Formula & Space group & System & measured & Theory & Remark & Result \\
\hline
BaSr2Pt3(010) surface & #63 & - & - & r²SCAN+rVV10 & - & surface energy per unit area 0.48 J m⁻² \\
K2NaSb & #194 & point defect H_i & - & r²SCAN, against HSE06's band edges & - & defect donor level below the conduction band edge 0.45 eV; acceptor level of interstitial hydrogen above the valence-band maximum 0.50 eV; ionisation energy of the defect's deepest level with respect to the closer band edge 0.45 eV \\
H3C–Si–NH–Si–CCH dimers at +1.5% strain & - & - & - & VASP (PBE, half hole) & - & N(1s) core-electron binding energy shift -1.24 eV; right-atom Si 2p BE shift 1.09 eV \\
KAg2ScCl6 & #4 & - & - & r²SCAN+rVV10 & - & D_calc 3.60 g/cc; E_hull (compound itself excluded from the hull) 21 meV per atom; energy of cohesion 3.67 eV/atom \\
NbRuBi & #216 & - & - & HSE & - & computed band gap 1.09 eV \\
KPt2Si2 & I4/mmm & - & - & GGA-PBE & - & D_calc 8.21 g/cc; energy of cohesion 4.70 eV/atom; electronic density of states at the Fermi level N(EF) 0.44 per eV per atom \\
CsLiIr4Si4 & P4/mmm & - & - & GGA-PBE & - & total magnetic moment per atom 0.00 μ_B/atom \\
crystal of SnSe grown at anion share 1 and a temperature of 400 °C, with sodium doping of 10^18.2 per cm³ & - & - & - & VASP (PBEsol with hybrid band edges) & - & decimal logarithm of the hole number density per cubic centimetre 18.65; decimal logarithm of the compensation charge density in cm⁻³ 12.66; μ − μ_sat -0.374 eV \\
Lu3Ga5O12 garnet & - & - & optical gap = 5.53 eV (295 K, absorption onset) & HSE & - & computed band gap 5.21 eV \\
RbTa2Se4 & #187 & - & - & GGA-PBE & - & E_f -0.99 eV/atom \\
Rh on H-passivated 2-atomic-layer AlP on GaP(110) & - & - & - & GGA-PBEsol & - & log10 of the midgap density of states 13.32 per eV and cm²; work of separation W_sep 2.39 J m⁻² \\
NaTl2YF6 & #225 & - & - & HSE & - & computed band gap 5.76 eV \\
Rb2LiAlCl6 & Fm-3m & - & - & r²SCAN+rVV10 & - & D_calc 2.97 g/cc; E_hull (compound itself excluded from the hull) 1 meV per atom; energy of cohesion 3.62 eV/atom \\
SiC: 4H-SiC with 3 C added and 1 Si removed, structure ba263c & - & - & - & our DFT code (PBEsol) & - & E − E_initial 0.86 eV \\
BaRh4Al2As2 & I4/mmm & - & - & r²SCAN & - & V/N 17.8 Å^3/atom \\
hydrogen-bonded CH3SH···N(CH3)3 & - & - & - & B3LYP-D3(BJ) & - & Δr(X–H) of the donor 1.73 pm \\
AlN–GaN alloy (20% GaN) doped with Mg to 10^16.2 cm⁻³, grown at 950 °C, anion share 1 and a hydrogen partial pressure of 10^0 bar, with a post-growth anneal at 800 °C & - & - & - & VASP (PBEsol with hybrid band edges) & hydrogen from H2 or its compound with the anion, whichever gives it the lower chemical potential & acceptor level above the valence band maximum 1.08 eV \\
Ba3ScTe5(11-20) surface & #193 & - & - & r²SCAN+rVV10 & - & work function φ 2.83 eV \\
GaInSb2 at −2% strain & - & - & - & golden rule on k·p from HSE with spin-orbit coupling, exact exchange interpolated by composition & - & radiative coefficient B 1.61 10⁻¹⁰ cm³/s \\
La9InN6 & #65 & - & - & GGA-PBE & - & D_calc 6.67 g/cc; energy of cohesion 5.58 eV/atom; electronic density of states at the Fermi level N(EF) 0.52 per eV per atom \\
GdPt & #62 & compare: elements & - & GGA-PBEsol & - & PBEsol band gap 0.00 eV \\
CuNb2PS2 & #186 & element: Cu, temperature: 600, vacancies: 0 & - & PET-MAD, by classical dynamics & an upper limit & log₁₀ of the copper tracer diffusion coefficient D* (or its upper limit) in the pristine crystal at 600 K, from MD with a universal interatomic potential -6.01 cm²/s \\
GaAs with 25% AlAs, doped with 10^18.35 cm⁻³ Be, grown at 400 °C with anion share 1 and 10^−1 bar of hydrogen, annealed at 400 °C & - & - & - & HSE (33% exact exchange) defect energies in mass action & - & decimal logarithm of the hole number density per cubic centimetre 18.11; μ − μ_sat 0.379 eV \\
La3Sn & I4/mmm & - & - & GGA-PBE & - & computed band gap 0.00 eV \\